Simulation summary

When rutile-type PdF2 (space group P42/mnm) (element: Pd) is calculated with r2SCAN+U+V (U and V by linear response), the r2SCAN+U+V band gap is 4.06 eV.
When CrOF (space group Pmn21) (element: Cr) is calculated with r2SCAN+U+V (U and V by linear response), the r2SCAN+U+V band gap is 4.43 eV.
When CrClF2 (space group P42/mnm) (element: Cr) is calculated with r2SCAN+U+V (U and V by linear response), the r2SCAN+U+V band gap is 2.99 eV.
We ran r2SCAN+U+V (U and V by linear response) on CrMn2F6 (space group P42/mnm) (element: Cr) and found that its r2SCAN+U+V band gap is 3.47 eV.
We ran r2SCAN+U+V (U and V by linear response) on Fe2LuO4 (space group Pm) and found that its r2SCAN+U+V band gap is 2.87 eV. As measured, Fe2LuO4 (R-3m) has a band gap of 0.5 eV (optical spectroscopy).
When Mn2CoF6 (space group P-31m) (element: Mn) is calculated with r2SCAN+U+V (U and V by linear response), the r2SCAN+U+V band gap is 4.16 eV.
When β-FeSO4 (element: Fe) is calculated with r2SCAN+U+V (U and V by linear response), the r2SCAN+U+V band gap is 5.81 eV.